Q: What does vdW-DF3-opt2 give for cadmium incorporated on the zinc sublattice (site 1 of 5) in Mg₃Zn₅Se₄Te₄ (space group Pm, #6) (1 in 10)?
A: The theoretical widest gap near the Fermi level is 0.959 eV and the theoretical gap between filled and empty levels is 0.959 eV.

Task: estimate the SOGGA result for a neutral oxygen vacancy (site 3 of 4) in CaCuW₂O₈ (space group P1̄, #2) (36-atom cell).
Answer: theoretical widest gap near the Fermi level 1.094 eV and theoretical gap between filled and empty levels 0.040 eV

Task: estimate the r²SCANh+SOC result for As substituting for P in BaTiP2S8 (space group P-3) (1 in 6).
Answer: theoretical widest gap near the Fermi level 1.429 eV and theoretical gap between filled and empty levels 1.429 eV

Task: estimate the AM05 result for tetragonal BaTiO3 (space group P4mm).
Answer: theoretical widest gap near the Fermi level 1.829 eV and theoretical gap between filled and empty levels 1.829 eV
Measurements on BaTiO3 (P4mm) find a band gap of 3.2 eV (undoped).

Task: estimate the r²SCANh result for neutral antisite calcium on the tin sublattice in K₂CaSnO₄ (space group P2/m, #10) (32-atom cell).
Answer: theoretical widest gap near the Fermi level 3.177 eV, net spin moment of the cell 2 μB and largest spin moment on one atom 0.741 μB

Q: What does DFT-HSE06 give for selenium incorporated on the phosphorus sublattice (site 4 of 4) in Ga₆AlP₇ (space group Imm2, #44) (1 in 14)?
A: The theoretical widest gap near the Fermi level is 2.016 eV and the theoretical gap between filled and empty levels is 0.000 eV.

Task: estimate the DFT-r2SCAN result for In3Ga5As8 (space group Pm).
Answer: theoretical widest gap near the Fermi level 0.355 eV and theoretical gap between filled and empty levels 0.355 eV

Q: What does DFT-r2SCAN give for selenium incorporated on the bromine sublattice in CsGeBiBr₆ (space group P312, #149) (1 in 18)?
A: The theoretical widest gap near the Fermi level is 2.044 eV and the theoretical gap between filled and empty levels is 0.572 eV.

Task: estimate the DFT-HSE06 result for N substituting for O (next to 3 Bi) in MgBi4O8 (space group P-1) (1 in 16) (remark: doubtful).
Answer: theoretical widest gap near the Fermi level 0.875 eV

Task: estimate the PBE0-1/3+SOC result for thallium incorporated on the aluminum sublattice (15-fold site) in Fe₃Al₂Si₃ (space group P1̄, #2) (1 in 8).
Answer: theoretical widest gap near the Fermi level 2.086 eV and theoretical gap between filled and empty levels 2.086 eV
Measurements on undoped Fe3Al2Si3 (P-1) find a band gap of 0.18 eV (polycrystal, Arrhenius plot of resistivity).

Q: What does DFT-HSE06 give for Cr substituting for Cu in delafossite LaCuO2 (space group R-3m) (1 in 8)?
A: The theoretical widest gap near the Fermi level is 2.091 eV, the theoretical gap between filled and empty levels is 2.091 eV and the net spin moment of the cell is 5 μB.

Task: estimate the DFT-HSE06 result for a neutral Cl vacancy (1-fold site) in TlZnCl3 (space group C2/m) (30-atom cell).
Answer: theoretical widest gap near the Fermi level 2.911 eV, theoretical gap between filled and empty levels 1.317 eV, net spin moment of the cell 1 μB and largest spin moment on one atom 0.233 μB

Task: estimate the HISS result for a neutral nitrogen vacancy (next to 2 Li, 2 Nb and 2 Sc) in LiSc₂NbN₄ (space group Fmm2, #42) (32-atom cell) (remark: doubtful: the moment doesn't fit the electron count, so bands are partly filled on this k-mesh).
Answer: theoretical widest gap near the Fermi level 1.114 eV, theoretical gap between filled and empty levels 0.000 eV, net spin moment of the cell 1.593 μB and largest spin moment on one atom 0.078 μB

Task: estimate the mBJ result for sodium incorporated on the magnesium sublattice in magnesium monoxide (space group Fm3̄m, #225) (1 in 16).
Answer: theoretical widest gap near the Fermi level 6.913 eV and theoretical gap between filled and empty levels 0.000 eV
When undoped MgO (Fm-3m) is measured, the band gap is 7.6 eV.

Task: estimate the DFT-PBEsol result for Si substituting for Ga in ScGaN2 (space group P3m1) (1 in 9).
Answer: theoretical widest gap near the Fermi level 2.017 eV and theoretical gap between filled and empty levels 0.000 eV

Task: estimate the DFT (LDA) result for phosphorus incorporated on the oxygen sublattice (4-fold site) in yttrium monoaluminate (space group Pnma, #62) (8.33% P).
Answer: theoretical widest gap near the Fermi level 3.112 eV and theoretical gap between filled and empty levels 0.000 eV

Task: estimate the DFT-HSE06 result for neutral interstitial barium in Ba₂SrB₂O₆ (space group C2/m, #12) (33-atom cell).
Answer: theoretical widest gap near the Fermi level 3.096 eV and theoretical gap between filled and empty levels 3.096 eV

Task: estimate the HSEsol result for K2HF (space group P4/mmm).
Answer: theoretical widest gap near the Fermi level 5.104 eV and theoretical gap between filled and empty levels 5.104 eV

Task: estimate the HSEsol result for sulfur incorporated on the oxygen sublattice (site 4 of 4) in Cs₂V₅O₁₃ (space group I4mm, #107) (1 in 26).
Answer: theoretical widest gap near the Fermi level 2.259 eV, theoretical gap between filled and empty levels 2.259 eV, net spin moment of the cell 2 μB and largest spin moment on one atom 0.709 μB

Task: estimate the DFT-HSE06 result for a neutral tellurium vacancy (next to 4 Sc) in SrSc₂Te₄ (space group P2₁/m, #11) (28-atom cell).
Answer: theoretical widest gap near the Fermi level 0.918 eV and theoretical gap between filled and empty levels 0.000 eV

Task: estimate the DFT-r2SCAN result for indium incorporated on the zinc sublattice in LN-type zinc tin trioxide (1 in 8).
Answer: theoretical widest gap near the Fermi level 1.671 eV and theoretical gap between filled and empty levels 0.000 eV
In experiments on undoped ZnSnO3 (R3c), the band gap is 3.4 eV.

Task: estimate the ωB97X result for FrTl₂F₇ (space group Cmmm, #65).
Answer: theoretical widest gap near the Fermi level 8.653 eV and theoretical gap between filled and empty levels 8.653 eV

Q: What does DFT (LDA) give for KNa₂Au₃As₂ (space group R3̄m, #166)?
A: The theoretical widest gap near the Fermi level is 0.211 eV and the theoretical gap between filled and empty levels is 0.211 eV.

Q: What does DFT-HSE06 give for Cl substituting for Br (5-fold site) in Na2FeBr4 (space group Cmmm) (12.5% Cl) (remark: doubtful: the cells may be in different spin or electronic states, so their differences needn't come from the stated change)?
A: The theoretical widest gap near the Fermi level is 3.732 eV and the theoretical gap between filled and empty levels is 3.732 eV.

Q: What does MGGAC give for Pb₇SnSe₃Te₅ (space group P1, #1)?
A: The theoretical widest gap near the Fermi level is 0.466 eV and the theoretical gap between filled and empty levels is 0.466 eV.

Q: What does r²SCAN+D3(BJ) give for SrBi₂ZrO₆ (space group R3, #146)?
A: The theoretical widest gap near the Fermi level is 3.529 eV and the theoretical gap between filled and empty levels is 3.529 eV.

Q: What does HSE06+D3(BJ) give for antimony incorporated on the selenium sublattice (3-fold site) in Se₂Cl (space group C2/m, #12) (1 in 24)?
A: The theoretical widest gap near the Fermi level is 1.015 eV and the theoretical gap between filled and empty levels is 0.000 eV.

Task: estimate the DFT (LDA) result for lithium incorporated on the zinc sublattice (site 1 of 3) in HgZn₅Te₆ (space group R3, #146) (1 in 10).
Answer: theoretical widest gap near the Fermi level 0.722 eV and theoretical gap between filled and empty levels 0.000 eV

Q: What does DFT-HSE06 give for cesium hexafluoroiodate(V) (space group R3̄, #148)?
A: The theoretical widest gap near the Fermi level is 5.395 eV and the theoretical gap between filled and empty levels is 5.395 eV.

Q: What does DFT (LDA) give for Tl substituting for In in ZnInAlTe4 (space group I-4) (1 in 8)?
A: The theoretical widest gap near the Fermi level is 0.763 eV and the theoretical gap between filled and empty levels is 0.763 eV.

Task: estimate the vdW-DF2 result for Ga₆AlP₆As (space group R3m, #160).
Answer: theoretical widest gap near the Fermi level 1.189 eV and theoretical gap between filled and empty levels 1.189 eV

Task: estimate the revPBE0 result for Se substituting for Ga in wurtzite GaP (space group P63mc) (4.17% Se) (remark: doubtful).
Answer: theoretical widest gap near the Fermi level 1.306 eV and theoretical gap between filled and empty levels 1.306 eV
Experiment gives GaP (P63mc) a band gap of 2.19 eV (nanostructure, film, 10 K, photoluminescence excitation).